Crystal & Symmetry & Case & Method & Remark & Result & experimental value \\
\hline
AlP & P$\bar{6}$m2 & - & r2SCAN & - & formation energy -0.13 eV/atom & AlP (F-43m): formation enthalpy -164.5 kJ/mol (298 K, relative to white phosphorus) \\
NiAs-type NiTe & P63/mmc & - & MS2 & doubtful & density of states within about 0.2 eV of the Fermi level 0.517 states/eV per atom; mean Fermi velocity 5.273 10⁵ m/s & - \\
cubic SrZrO3 & Pm-3m & - & PBE & - & mean electron effective mass 0.51 m_e & - \\
Cd$_2$SeTe & R3m & - & bond-order (force field) & - & volume 30.7 Å³/atom & - \\
CdS$_4$Zn$_3$ & P3m1 & +1.5% (10$\bar{1}$0) biaxial strain, out-of-plane dimension fixed & HSE06@PBE & - & computed smallest direct gap 2.358 eV & Cd0.25Zn0.75S (alloy, P63mc): band gap 3.2 eV (film, optical absorption) \\
HfZrNi2Al2 & Amm2 & +2% biaxial strain in the (001) plane & PBEsol & - & lattice constant a 6.998 Å; lattice constant b 12.06 Å; lattice constant c 6.706 Å; density 7.762 g/cm³; mean distance to the nearest neighbour 2.546 Å; shortest distance from Zr to its first shell of neighbours 2.682 Å & - \\
Hf$_2$O$_8$TiV & P2/m & [001]–[010] shear strain: +3% & PBE & - & largest spin moment on one atom 0.998 μB; energy relative to the unstrained cell 3.595 meV/atom; shear stress 3.309 GPa & - \\
Co$_2$NiRuSi$_8$ & C2/m & +1% (010) biaxial strain & revPBE & - & energy relative to the unstrained cell 1.897 meV/atom; mean in-plane stress, positive in tension 1.960 GPa & - \\
HgZnSTe & R3m & at 6 GPa & PBE & - & change in volume -9.546 % & - \\
ScAlN2 & C2/m & -0.8% biaxial strain in the (010) plane & PBEsol & - & volume 9.7 Å³/atom & - \\
ReTe$_2$ & Pa$\bar{3}$ & - & LDA & doubtful: it includes the strain energy of another functional's geometry & energy relative to the trigonal prismatic (2H) structure 2.31 meV/atom & - \\
Cl$_6$TeTl$_2$ & Fm$\bar{3}$m & [001] axis strained uniaxially by -2% & LDA & - & lowest optical phonon at the zone centre (negative if imaginary) -48.36 cm⁻¹ & - \\
orthorhombic-II O$_2$Zr & - & - & optB88-vdW & doubtful: it includes the strain energy of another functional's geometry & formation energy -3.72 eV/atom & O2Zr (baddeleyite, P21/c): formation enthalpy -1100.6 kJ/mol \\
O$_2$Si & P6$_3$22 & at 6 gigapascals & MACE-MPA-0 (machine-learned potential) & - & volume 14.3 Å³/atom & O2Si (P3121) at ambient pressure: volume 12.58 Å³/atom (diffraction) \\
NaGaO2 & P4/mmm & - & PBE & - & volume 10.3 Å³/atom & NaGaO2 (Pna21): volume 13.12 Å³/atom (diffraction) \\
HfZr2TiO8 & P2 & +0.75% shear strain between [010] and [001] & r2SCAN & doubtful & hole mass (harmonic mean over directions) 3.034 m_e & - \\
NbTaAl6 & P4/mmm & at 16 GPa & LDA & - & density of states within about 0.2 eV of the Fermi level 0.136 states/eV per atom & - \\
In7GaAs8 & Pm & -0.75% biaxial strain in the (001) plane & LDA & - & lattice constant a 7.274 Å; lattice constant b 4.201 Å; lattice constant c 14.10 Å; density 5.762 g/cm³; mean distance to the nearest neighbour 2.557 Å; shortest distance from In to its first shell of neighbours 2.582 Å & - \\
FeMnP$_2$S$_6$ & C2 & [010] axis strained uniaxially by +1.5% & rev-vdW-DF2 & - & net magnetic moment 0.79 μB/atom & - \\
MoO$_6$W & P2$_1$/m & +1% (001) biaxial strain & PBE & - & volume 14.6 Å³/atom & - \\
NTa & I4$_1$md & +1% (001) biaxial strain & r2SCAN & - & hole mass (harmonic mean over directions) 0.196 m_e; energy relative to the unstrained cell 5.562 meV/atom; mean in-plane stress, positive in tension 8.345 GPa & - \\
NbSi$_6$W$_2$ & Fmmm & - & PBEsol & - & lattice constant a 4.555 Å; lattice constant b 7.927 Å; lattice constant c 13.67 Å; density 8.468 g/cm³; mean distance to the nearest neighbour 2.619 Å; shortest distance from W to its first shell of neighbours 2.613 Å & - \\
SnGeSi6 & Pm & +0.75% uniaxial strain along [010] & PBEsol & - & energy relative to the unstrained cell 0.518 meV/atom; uniaxial stress, positive in tension 1.016 GPa & - \\
BiSb$_5$Te$_9$ & - & nanosheet, +1% in-plane uniaxial strain perpendicular to the shortest lattice vector & HSE06@PBE & - & ionization energy 5.29 eV & - \\
GeHgSTe & P4/mmm & - & r2SCAN & - & formation energy 0.02 eV/atom & - \\
NbSnSe4 & - & sheet & PBE & - & density of states within about 0.2 eV of the Fermi level 0.489 states/eV per atom & - \\
Mo2Ru3 & R-3m & -2% biaxial strain in the (10-10) plane & PBE & - & density of states within about 0.2 eV of the Fermi level 1.219 states/eV per atom; energy relative to the unstrained cell 18.90 meV/atom; mean in-plane stress, positive in tension -10.44 GPa & - \\
HfMoN$_2$ & P$\bar{6}$m2 & - & PBE & - & volume 11.0 Å³/atom & - \\
Ir$_7$Pt & Cmmm & - & PET-OMAD-S (machine-learned potential) & - & volume 14.1 Å³/atom & - \\
GeI$_6$Rb$_2$Sn & P4/mmm & - & HSE06 & - & computed smallest direct gap 0.175 eV & - \\
Ge$_2$O$_6$SnTi & P4/mmm & - & PBEsol0 & - & computed band gap 3.44 eV & - \\
Mo$_3$W$_5$ & P2 & - & PBEsol & - & computed band gap 0.00 eV & - \\